{"formula": "Ag₂AlGaO₄", "sg": "P2/m, monoclinic", "xc": "revM11", "calculated minimum direct band gap [eV]": 8.364}
{"formula": "GaAl₂Sb₃", "sg": "P3m1, trigonal", "case": "ordering with P3m1 symmetry, 33% of pairs unlike", "xc": "DFT-HSE06", "calculated minimum direct band gap [eV]": 0.988, "E − E(P63mc ordering) [meV per atom]": 0.002}
{"formula": "ordered Si₀.₃₇₅Ge₀.₆₂₅", "sg": "R3m, rhombohedral", "case": "(0001) in-plane biaxial strain of -1.5%", "xc": "GW (G₀W₀@r2SCAN)", "calculated minimum direct band gap [eV]": 1.546}
{"formula": "InGaB₂N₄", "sg": "I4̄2m, tetragonal", "xc": "DFT-HSE06", "calculated minimum direct band gap [eV]": 3.415, "Voigt–Reuss–Hill shear modulus [GPa]": 148.9, "Young's modulus E in the Hill approximation [GPa]": 372.8, "single-crystal elastic constant C11 [GPa]": 374.9, "single-crystal elastic constant C12 [GPa]": 172.9, "single-crystal elastic constant C13 [GPa]": 172.8}
{"formula": "CaGeCl₄", "sg": "C2/m, monoclinic", "xc": "DD-RSH-CAM", "calculated minimum direct band gap [eV]": 5.159}
{"formula": "CdZn₃Se₃Te", "sg": "R3m, rhombohedral", "case": "fixed MgZn₃Se₃Te cell", "xc": "DFT-r2SCAN", "calculated minimum direct band gap [eV]": 1.106}
{"formula": "C₄Cl₆", "sg": "C2/m, monoclinic", "case": "at p = 1.5 GPa", "xc": "DD-RSH-CAM", "calculated minimum direct band gap [eV]": 7.804}
{"formula": "ordered PbSe₀.₅Te₀.₅", "sg": "Pmn2₁, orthorhombic", "xc": "GW (G₀W₀@HSE06)", "calculated minimum direct band gap [eV]": 0.999, "measured": "PbSe0.5Te0.5 (alloy, Fm-3m): band gap = 0.3 eV (300 K, optical gap)"}
{"formula": "2H β-gallium selenide", "case": "uniaxial strain ∥ [112̄0]: +2%, transverse dimensions constant", "xc": "HSE06+D3", "calculated minimum direct band gap [eV]": 1.725, "strain energy per atom [meV per atom]": 3.179, "longitudinal stress in uniaxial tension (+) or compression (−) [GPa]": 1.895, "measured": "unstrained GaSe (P63/mmc): smallest direct gap = 1.97 eV (powder, diffuse reflectance)"}
{"formula": "Cu₃Bi₃Te₅Se", "sg": "Cm, monoclinic", "xc": "DFT-HSE06", "remark": "doubtful: the cells may differ in a second way, such as a distortion that only some of them made, so their differences needn't come from the stated change", "calculated minimum direct band gap [eV]": 0.819}
{"formula": "rhombohedral selenium", "sg": "R3̄, rhombohedral", "case": "at p = 1.5 GPa", "xc": "DD-r2SCANH", "calculated minimum direct band gap [eV]": 2.096, "measured": "Se (P3221) at ambient pressure: smallest direct gap = 1.95 eV (at an unstated temperature)"}
{"formula": "C₂₀H₈N₂S₄", "sg": "P2₁, monoclinic", "case": "at p = 3 GPa", "xc": "HSE12", "calculated minimum direct band gap [eV]": 2.464}
{"formula": "CS2", "sg": "Cmce", "case": "at 4 GPa", "xc": "evGW0@r2SCAN", "calculated minimum direct band gap [eV]": 4.206}
{"formula": "Sc₂GeSe₄", "sg": "C2/m, monoclinic", "xc": "SCAN0", "calculated minimum direct band gap [eV]": 2.452}
{"formula": "Fr₂TeCl₆", "sg": "Fm3̄m, cubic", "case": "(110) in-plane biaxial strain of +0.8%", "xc": "CAM-B3LYP", "calculated minimum direct band gap [eV]": 6.343, "median optical excitation energy [eV]": 12.23}
{"formula": "Pb₇Se₃Te₄", "sg": "R3̄m, rhombohedral", "case": "ordering with R3̄m symmetry, 43% of pairs unlike", "xc": "DFT-HSE06", "calculated minimum direct band gap [eV]": 1.035}
{"formula": "2H-barium nickelate", "sg": "P6₃/mmc, hexagonal", "case": "+2% (0001) biaxial strain, out-of-plane dimension fixed", "xc": "DFT-HSE06", "calculated minimum direct band gap [eV]": 3.224, "hole effective mass mh* harmonically averaged over directions [mₑ]": 5.675, "⟨σ∥⟩ (tension positive) [GPa]": 4.131}
{"formula": "C₄H₈N₂OS", "sg": "P2₁/c, monoclinic", "xc": "r2SCAN+D3(BJ)", "calculated minimum direct band gap [eV]": 3.240}
{"formula": "Li₂TeCl₆", "sg": "P3̄1m, trigonal", "case": "+3% [11̄00] uniaxial strain", "xc": "HSE06+D3", "calculated minimum direct band gap [eV]": 3.523, "strain energy per atom [meV per atom]": 2.159, "longitudinal stress in uniaxial tension (+) or compression (−) [GPa]": 1.005}
{"formula": "Pb₃CdSe₂Te₂", "sg": "R3̄m, rhombohedral", "case": "(112̄0) in-plane biaxial strain of +0.75%", "xc": "EV93", "calculated minimum direct band gap [eV]": 1.109}
{"formula": "ordered Hf₀.₇₅Ti₀.₂₅O₂", "sg": "R3̄m, rhombohedral", "xc": "WC", "calculated minimum direct band gap [eV]": 2.055}
{"formula": "Ge3Cl8", "sg": "F-43c", "case": "at 6 GPa", "xc": "evGW0@r2SCAN", "calculated minimum direct band gap [eV]": 6.731}
{"formula": "O1-NiO2", "sg": "P-3m1", "case": "+2.25% shear strain between [11-20] and [1-100]", "xc": "DD-r2SCANH", "calculated minimum direct band gap [eV]": 2.351}
{"formula": "MgSc₂SnO₆", "sg": "P6̄m2, hexagonal", "xc": "DFT (LDA)", "calculated minimum direct band gap [eV]": 1.448}
{"formula": "AuGaCl₄", "sg": "P1̄, triclinic", "case": "fixed HgGaCl₄ cell", "xc": "HSE06+D3(BJ)", "calculated minimum direct band gap [eV]": 3.520}
{"formula": "Ca₂ZnSeO₆", "sg": "R3̄, rhombohedral", "xc": "DD-RSH-CAM", "calculated minimum direct band gap [eV]": 4.459}
{"formula": "KCu₃S₂", "sg": "R3̄m, rhombohedral", "xc": "DFT-HSE06", "calculated minimum direct band gap [eV]": 1.231, "measured": "KCu3S2 (C2/m): band gap = 1.46 eV (powder, UV-vis absorption)"}
{"formula": "W₂MoSe₆", "sg": "P6̄m2, hexagonal", "xc": "sX-LDA", "calculated minimum direct band gap [eV]": 1.605}
{"formula": "C18H4F4N4S4", "sg": "P-1", "case": "at 2 GPa", "xc": "r2SCAN+SOC", "calculated minimum direct band gap [eV]": 1.199}
{"formula": "K₂TiBr₄I₂", "sg": "C2/m, monoclinic", "case": "at p = 1.5 GPa", "xc": "WC", "calculated minimum direct band gap [eV]": 1.211}
{"formula": "AuVF₆", "sg": "R3̄, rhombohedral", "xc": "DFT-r2SCAN", "calculated minimum direct band gap [eV]": 0.819}
{"formula": "barium chromate (BaCrO₄)", "sg": "I4₁/a, tetragonal", "case": "at p = 5 GPa", "xc": "DFT-HSE06", "calculated minimum direct band gap [eV]": 4.186, "hole effective mass mh* harmonically averaged over directions [mₑ]": 2.099, "measured": "BaCrO4 (Pnma) at ambient pressure: optical gap = 2.63 eV (at an unstated temperature)"}